First-principles data

We ran MACE-MPA-0+D3(BJ) (machine-learned potential) on NaBe4As3 in P4/mmm and found that its volume is 15.6 Å³ per atom.
We ran AM05 on hafnium molybdenum silicide (HfMo$_2$Si$_6$) in C222, No. 21 and found that its volume is 13.9 Å³ per atom.
We ran DFT-PBEsol on NaInCl4 in I-4 and found that its volume is 33.3 Å³ per atom.
When francium iron fluoride (FrFeF$_6$) in R$\bar{3}$m, No. 166 is calculated with HSE03, the volume is 19.2 Å³ per atom.
When TiTaMnIr in F-43m is calculated with MACE-MPA-0 (machine-learned potential), the volume is 14.7 Å³ per atom.
When silver niobium selenide (Ag$_3$NbSe$_4$) in P$\bar{4}$3m, No. 215 is calculated with optB88-vdW, the volume is 30.5 Å³ per atom.
When Cs2KRhH6 in Fm-3m, no. 225 is calculated with vdW-DF2, the volume is 18.3 Å³ per atom.
We ran DFT-PBEsol on yttrium gallium silicide (Y$_4$GaSi$_3$) in Cm, No. 8 (remark: doubtful: it relaxed to a cell whose proportions differ from the given one's by over 8%) and found that its volume is 21.6 Å³ per atom.
When WRu4Al3 in I4/mmm (-0.75% uniaxial strain along [100]) is calculated with DFT-HSE06, the volume is 13.5 Å³ per atom.
When the Ta-Nb-W-Mo compound TaNbWMo in P4mm, No. 99 is calculated with DFT-r2SCAN, the volume is 16.7 Å³ per atom.
We ran DFT-PBEsol on indium gallium aluminum antimonide (In$_3$Ga$_3$AlSb$_7$) in R3m, No. 160 and found that its volume is 31.2 Å³ per atom.
When magnesium mercury zinc selenide (MgHgZn$_2$Se$_4$) in I$\bar{4}$2m, No. 121 is calculated with DFT-r2SCAN, the volume is 25.2 Å³ per atom.
When the Ir-Al compound IrAl$_7$ in Cmmm, No. 65 is calculated with DFT (LDA), the volume is 14.7 Å³ per atom.
When the Ca-Co-Au compound Ca$_2$Co$_3$Au in R$\bar{3}$m, No. 166 (under biaxial strain of +1% in the (10$\bar{1}$0) plane) is calculated with DFT-PBEsol, the volume is 16.4 Å³ per atom.
When Cd$_4$SSe$_2$Te in R3m, No. 160 (under biaxial strain of -2% in the (10$\bar{1}$0) plane) is calculated with BEEF-vdW, the volume is 30.5 Å³ per atom.
We ran DFT-HSE06 on indium gallium antimonide (InGa$_3$Sb$_4$) in R3m, No. 160 and found that its volume is 30.4 Å³ per atom.
When the Fe-Pd-Al compound FePd$_2$Al$_3$ in P$\bar{3}$m1, No. 164 is calculated with HISS (remark: not the ground state; doubtful), the volume is 14.0 Å³ per atom.
In the lab, YAlO3 (P63/mmc) shows a volume of 12.34 Å³/atom (diffraction). We ran DFT (LDA) on yttrium aluminum oxide (YAlO$_3$) in Pmc2$_1$, No. 26 and found that its volume is 10.5 Å³ per atom.
When the Mo-In-Sn compound Mo$_2$InSn$_3$ in Fmm2, No. 42 is calculated with BEEF-vdW, the volume is 21.6 Å³ per atom.
We ran r2SCAN+rVV10+SOC on tin rhenium sulfide (SnReS$_4$) in Cm, No. 8 and found that its volume is 20.4 Å³ per atom.
When bismuth rhodium iodide (BiRhI$_6$) in C2, No. 5 is calculated with r2SCAN+D3(BJ), the volume is 38.8 Å³ per atom.
We ran HSE06+D3(BJ) on TiZrSe$_5$S in Pm, No. 6 and found that its volume is 20.8 Å³ per atom.
When nickel zinc germanide (NiZnGe) in P4/nmm, No. 129 is calculated with MACE-MPA-0 (machine-learned potential), the volume is 14.6 Å³ per atom.
When SnGe12Si3 in P3m1 (+3% biaxial strain in the (0001) plane) is calculated with DFT (LDA), the volume is 23.5 Å³ per atom.